Computed values

Crystal & Space group & System & Functional & Remark & Result & observed \\
\hline
PbClBr & P4/nmm, #129 & - & SevenNet-l3i5 (machine-learned potential) & - & average volume per atom 31.9 Å^3/atom & - \\
Zr3Al3C5 & P6_3/mmc, #194 & - & DFT-PBEsol & - & formation energy from the elements -0.61 eV atom⁻¹ & - \\
TaMoZr2Si4 & Pmmm, #47 & at 2.5 GPa & RPBE & - & average DOS within approximately ±0.2 eV of the Fermi level 0.646 states/eV per atom & - \\
InAlPSb & R3m & on the lattice of InAlAsSb & DFT-HSE06 & - & calculated lowest direct band-gap energy E_dir 0.652 eV & - \\
MnFePt6 & P4/mmm, #123 & - & DFT-PBEsol & - & average volume per atom 14.4 Å^3/atom & - \\
Sn3SiGe2 & Imm2, #44 & +2% biaxial strain in the (001) plane & DFT-PBEsol & - & energy difference ΔE with respect to the unstrained lattice 5.461 meV/atom; mean in-plane stress (negative in compression) 1.605 GPa & - \\
TiSO5 & Pnma, #62 & at 6 GPa & DFT-PBEsol & - & calculated lowest direct band-gap energy E_dir 2.270 eV & - \\
rock salt HfN & - & - & DFT-PBE & - & K_0 273 GPa & bulk modulus = 306 GPa (rock salt, from single-crystal elastic constants) \\
fcc In & - & - & DFT-PBEsol & - & average volume per atom 25.5 Å^3/atom & In (I4/mmm): volume = 25.49 Å³/atom (diffraction) \\
In2AlN3 & Imm2 & -3.6% uniaxial strain along [001] & DFT-PBE & without LO-TO splitting & highest-frequency Γ mode without LO–TO splitting 660 1/cm & - \\
Tl3Br2I & P-6m2, #187 & - & MS2 & - & calculated lowest direct band-gap energy E_dir 1.845 eV & - \\
InGaAl2N4 & Pm, #6 & -2.4% biaxial strain in the (010) plane & DFT-PBEsol & - & hole effective mass (harmonic mean over directions) 0.624 mₑ; energy difference ΔE with respect to the unstrained lattice 15.39 meV/atom; mean in-plane stress (negative in compression) -8.501 GPa & - \\
alpha-NbPd3 & - & - & DFT (LDA) & - & average DOS within approximately ±0.2 eV of the Fermi level 0.461 states/eV per atom; average Fermi velocity 4.679 10⁵ m/s & - \\
trigonal Te & P3221 & -1.6% uniaxial strain along [1-100] & revPBE & doubtful: the differences between the cells may be largely numerical noise or rounding; without LO-TO splitting & highest-frequency Γ mode without LO–TO splitting 140 1/cm & unstrained Te (P3221): highest zone-centre phonon = 142 cm⁻¹ (Raman) \\
K2MoAgBr6 & Fm-3m, #225 & - & DFT-PBEsol & - & net magnetic moment μ 0.30 μB/atom & - \\
AlCu & P-6m2, #187 & +0.8% biaxial strain in the (0001) plane & DFT (LDA) & - & average DOS within approximately ±0.2 eV of the Fermi level 0.245 states/eV per atom; energy difference ΔE with respect to the unstrained lattice 0.977 meV/atom; mean in-plane stress (negative in compression) 1.740 GPa & - \\
GaB7N8 & Imm2, #44 & - & DFT (LDA) & - & electron effective mass m* 0.57 mₑ & - \\
AuAg & P-6m2 & - & vdW-DF & - & average volume per atom 18.8 Å^3/atom & - \\
PbGeSiO6 & P2, #3 & - & DFT-HSE06 & - & calculated band gap E_g 3.04 eV & - \\
YAl2N3 & Cmcm, #63 & - & DFT-PBE & - & average volume per atom 11.0 Å^3/atom & - \\
ScSbSe2Te & R3m, #160 & - & DFT-HSE06 & - & calculated band gap E_g 0.75 eV & - \\
SnSi4Ge5 & I-4m2 & - & DFT-PBEsol & - & average volume per atom 23.1 Å^3/atom & - \\
bcc Fe & Im-3m & - & PET-OMat-S (machine-learned potential) & - & average volume per atom 11.4 Å^3/atom & volume = 11.70 Å³/atom (8 K, diffraction) \\
YAlO3 & I4/mcm & - & DFT-PBEsol & doubtful & hole effective mass (harmonic mean over directions) 0.968 mₑ & - \\
Cd2BiCl & P-6m2, #187 & - & DFT-PBE & - & lowest zone-center optical phonon frequency (negative if imaginary) -35.24 1/cm & - \\
ZrSnS4 & - & sheet & DFT-PBE & - & calculated lowest direct band-gap energy E_dir 0.945 eV & - \\
HfScN2 & P4/nmm, #129 & - & DFT-r2SCAN & - & average volume per atom 11.5 Å^3/atom & - \\
InGaP2 & Pmn2_1, #31 & Pm order with 50% unlike pairs & DFT-HSE06 & - & calculated band gap E_g 1.67 eV & InGaP2 (phase not stated): band gap = 1.83 eV (p-type layer in tandem cell) \\
YSc2Ga3N6 & P3m1, #156 & at 6 GPa & DFT-PBEsol & - & average volume per atom 10.5 Å^3/atom & - \\
HfSiC2 & P6_3mc, #186 & -0.8% biaxial strain in the (0001) plane & DFT-PBEsol & without LO-TO splitting & highest-frequency Γ mode without LO–TO splitting 838 1/cm & - \\
Hg2STe & P3m1, #156 & - & Stillinger-Weber (force field) & without LO-TO splitting & highest-frequency Γ mode without LO–TO splitting 329 1/cm & - \\
CuO & P42/mmc & -4.5% biaxial strain in the (001) plane, other dimensions held & DFT-PBE & - & average nearest-neighbor distance 1.908 angstrom; minimum first-shell distance around Cu 1.908 angstrom; distance from copper to the furthest atom in its first coordination sphere 1.908 angstrom & - \\